DFT results

When SrPd2 (Fd-3m) is measured, the density is 8.474 g/cm³ (Cu2Mg type (C15)) and a = 7.826 Å (powder). At the PBEsol level, cubic Laves phase SrPd2 [Fd-3m] shows a crystal density of 8.474 g/cm3, a mean distance to the closest neighbouring atom of 2.909 angstrom, a lattice parameter a of 7.781 angstrom and an average nearest-neighbor distance at the 16-coordinate Sr site of 3.262 angstrom. At the r2SCAN level, Cd3SeTe2 [C222] ((100) in-plane biaxial strain of -1.5%) shows an E(ε) − E(0) of 3.397 meV per atom and a mean in-plane normal stress in the tension-positive convention of -1.126 GPa. Experiment gives unstrained FeCl3 (R-3) an ordered moment of 4.3 μB (for Fe, 4.2 K, neutron diffraction). According to rVV10, BiI3-type ferric chloride (uniaxial strain ∥ [11-20]: +2%) (remark: not the ground state) has a maximum atom-resolved spin moment of 3.808 μB, an E(ε) − E(0) of 1.120 meV per atom and a σ_uniaxial (tensile > 0) of 0.763 GPa. According to MACE-MPA-0 (machine-learned potential), SnAgLi2 [F-43m] has a lowest optical-branch frequency at the BZ center (negative for an imaginary mode) of 117.5 cm^-1.